Measurements on Ag2MoO4 (Fd-3m) find an optical gap of 3.38 eV (the highest of five samples, the lowest being 3.30 eV, at an unstated temperature, by diffuse reflectance, on a powder). Within DFT-HSE06, silver molybdate (No. 227) is found to have a computed min. direct gap of 3.59 eV and a computed band gap including spin-orbit coupling of 3.50 eV.
Experiment gives BaTiO3 (tetragonal, P4mm) a smallest direct gap of 3.13 eV (single crystal, 298 K, from k^2 extrapolation, optical absorption edge). orthorhombic perovskite barium titanate was studied in DFT-HSE06, where its computed min. direct gap equals 4.01 eV.
barium nickel fluoride (No. 36) was studied in DFT-HSE06, where its computed min. direct gap equals 6.18 eV and its computed band gap including spin-orbit coupling equals 6.13 eV.
Within DFT-HSE06, potassium hexachlorotantalate(V) (No. 148) is found to have a computed min. direct gap of 3.97 eV and a computed band gap including spin-orbit coupling of 3.86 eV.
SrIrTeO6 (No. 149) was studied in DFT-HSE06, where its computed min. direct gap equals 1.79 eV and its computed band gap including spin-orbit coupling equals 1.69 eV.
orthorhombic potassium thiocyanate was studied in DFT-HSE06, where its computed min. direct gap equals 5.34 eV.
diaspore (AlO(OH)) (Pnma) was studied in DFT-HSE06, where its computed min. direct gap equals 7.63 eV.
Within DFT-HSE06, YInTe2 (R-3m) is found to have a computed min. direct gap of 1.37 eV and a computed band gap including spin-orbit coupling of 0.34 eV.